Computed values

lanthanum palladium antimonide LaPdSb3 (space group Pbcm) / r²SCAN+rVV10 / volume 26 Å³/atom; vs experimental value: volume 25.63 Å³/atom (298 K, diffraction)
Mg4CuIn3 intermetallic (space group P4/mmm) / DFT-r2SCAN / plasma frequency 8.10 eV / rms Fermi velocity 12.1 ×10⁵ m/s / resistivity times mean free path 9.71 ×10⁻¹⁶ Ω m² / lowest plasma frequency 7.42 eV / highest plasma frequency 8.42 eV / resistivity times mean free path along best axis 9.25 ×10⁻¹⁶ Ω m²
K2Fe(HPO4)(H2PO4)F2 (space group P2_1) / r²SCAN+U / nearest neighbours (H–O) 0.99 Å / nearest neighbours (P–O) 1.51 Å / nearest neighbours (H–F) 1.61 Å / nearest neighbours (Fe–F) 1.95 Å / nearest neighbours (K–O) 2.70 Å
ThTiPt4Al2 intermetallic (space group R-3m) / DFT-r2SCAN / mean Bader basin volume (Th) 21.2 Å³ / mean Bader basin volume (Ti) 8.4 Å³ / mean Bader basin volume (Pt) 24.7 Å³ / mean Bader basin volume (Al) 6.4 Å³
strontium yttrium selenide Sr2YSe3 (space group P-3m1) / r²SCAN+rVV10 / bulk modulus 59 GPa
K4Pa3NpSe8 (space group R-3m) / r²SCAN+rVV10 / electrons per atom (filled shells, K 3p) 6.0 / band centre from the valence band top (filled shells, K 3p) -15.22 eV / electrons per atom (filled shells, Pa 6d) 2.5 / electrons per atom (filled shells, Pa 5f) 1.8 / band centre from the valence band top (filled shells, Pa 5f) -0.85 eV / electrons per atom (filled shells, Np 6d) 2.0
barium manganese telluride Ba2MnTe3 (space group Cmcm) / r²SCAN+rVV10 / field gradient Vzz (Mn) -2.59 ×10²¹ V/m² / field gradient's asymmetry (Mn) 0.47 / quadrupole coupling size (Mn) 20.7 MHz / highest NQR line (Mn) 5.97 MHz
Rb2Al2P2S9 (space group Pmn2_1) / r²SCAN+rVV10 / volume 27 Å³/atom